Calculated properties

Within PBEsol, SnSi2Ge3 (C222, orthorhombic) (biaxially strained by +1% in the (001) plane) is found to have a lattice constant a of 5.786 Å, a cell length b of 17.35 Å, a c of 5.695 Å, a ρ of 4.564 g/cm³, a ⟨d_NN⟩ of 2.461 Å and a shortest Ge–neighbor distance in the first coordination shell of 2.428 Å.
A 2D form of Bi3SbS6 was studied in r²SCAN (remark: doubtful), where its ionization potential (IP) equals 6.3 eV.
Within LDA, ordered Ga0.5Al0.5Sb (P3m1, trigonal) (biaxially strained by -1.5% in the (11-20) plane) (remark: without LO-TO splitting) is found to have a top zone-centre optical mode of 334 1/cm.
Experimentally, SiO2 (rutile (stishovite), P42/mnm) at ambient pressure has a highest zone-centre phonon of 967 cm⁻¹ (Raman scattering). Within r²SCAN, stishovite (SiO2) (P42/mnm) (at 5 GPa) (remark: without LO-TO splitting) is found to have a top zone-centre optical mode of 977 1/cm.
Within r2SCAN+rVV10, a 2D form of platinum dioxide is found to have an E_vac − E_CBM of 5.3 eV.
Experiment gives unstrained Al2Cu (khatyrkite, I4/mcm) a density of 4.42 g/cm³ (calculated from X-ray cell, natural crystal with minor Zn). fluorite-type Al2Cu (biaxially strained by +0.5% in the (111) plane) was studied in PBEsol, where its lattice constant a equals 5.743 Å, its ρ equals 4.120 g/cm³, its ⟨d_NN⟩ equals 2.479 Å, its shortest Cu–neighbor distance in the first coordination shell equals 2.479 Å, its maximum first-shell Cu–neighbour separation r_max equals 2.490 Å and its strain perpendicular to the (111) plane equals -0.301 %.
Within PW91, CoNiSi4 (R-3m, rhombohedral) (biaxially strained by +2% in the (0001) plane) is found to have a calculated E_gap of 0.0 eV.
Within PBEsol, RuWN2 (P4/mmm, tetragonal) is found to have a near-Fermi-level density of states (DOS, window half-width ≈ 0.2 eV) of 0.770 states/eV per atom and an average band velocity magnitude at E_F of 3.842 10⁵ m/s.